Computed values

compound & symmetry & case & method & remark & theoretical E_gap [eV] & measured \\
\hline
PtS2 (platinum disulphide) & P6_3mc & ultrathin sheet, 4 layers & HSE06+D3(BJ) & - & 1.67 & PtS2 (1T layered, P-3m1): band gap = 1.03 eV (few layers, film, 3.8 nm, 77 K, STS) \\
InCrO2 & R-3m & - & HSE06 & doubtful & 0.76 & - \\